crystal  space group  system  method  remark  volume per atom [Å³ per atom]  expt.
AlB3N4  P-43m  -1% uniaxial strain along [110]  PET-OMAD-S+D3(BJ) (machine-learned potential)  -  6.8  -
c-BP  -  -3.6% biaxial strain in the (111) plane  PBEsol  -  10.8  unstrained BP (F-43m): volume = 11.77 Å³/atom (diffraction)
MgYIr4  F-43m  -  rVV10  -  18.0  -
Mn3BiI3  Pm  -  PET-OMat-S (machine-learned potential)  not the ground state  39.1  -
Mg4P6Sb12S  I-43m  -  MS1  -  32.3  -
Mn2FeSn  F-43m  -  optB88-vdW  -  14.1  -
Ba2CdWO6  I4/m  at 4 GPa  PBEsol  -  13.9  -
1T-PtS2  -  +3% biaxial strain in the (10-10) plane  SCAN+rVV10  -  19.8  unstrained PtS2 (P-3m1): volume = 18.26 Å³/atom (diffraction)
ScInW2N6  Pm  -3% biaxial strain in the (100) plane  PBEsol  -  13.7  -
Sn6SiO8  F-43m  at 10 GPa  PBEsol  -  15.5  Sn6SiO8 (P63mc) at ambient pressure: volume = 18.77 Å³/atom (diffraction)
LaTa2Ru3  P4/mmm  -  PET-OMAD-S (machine-learned potential)  -  17.5  -
coloradoite (HgTe)  -  -1.2% biaxial strain in the (001) plane  WC  -  34.6  unstrained HgTe (F-43m): volume = 33.50 Å³/atom (diffraction)
LiSr2NS  P4/mmm  -  r²SCAN  -  20.8  -
Ba2MgF6  I4/mmm  -0.75% biaxial strain in the (001) plane  PET-MAD-S 1.6+D3(BJ) (machine-learned potential)  -  14.4  -
CaSn2S3  P-3m1  -  LDA  -  23.0  -
hcp Fe  -  -  EAM (force field)  -  12.3  Fe (Im-3m): volume = 11.77 Å³/atom (300 K, diffraction)
ottemannite (Sn2S3)  Pnma  +1.5% uniaxial strain along [010]  HSE06  -  25.3  unstrained Sn2S3 (Pnma): volume = 23.34 Å³/atom (diffraction)
Bi4Se2S  R-3m  at 4.5 GPa  r²SCAN+D3(BJ)  -  27.3  -
InGa2Al2N5  I-4m2  -  PET-OMat-S (machine-learned potential)  -  12.1  -
Hg4ZnSe2Te3  R3m  -  LC-ωPBE+SOC  -  29.6  -
orpiment (As2S3)  -  -  PET-OMAD-S+D3(BJ) (machine-learned potential)  doubtful: it relaxed to a cell whose proportions differ from the given one's by over 8%  19.7  volume = 23.38 Å³/atom (diffraction)
Hf3Si2  P4/mbm  -  HSE06  -  18.1  -
Zn4SSe2Te  P4/mmm  -  PBEsol  -  18.9  -
Ba3FeBi2O9  P-3m1  at 6 GPa  HSE06  -  14.2  -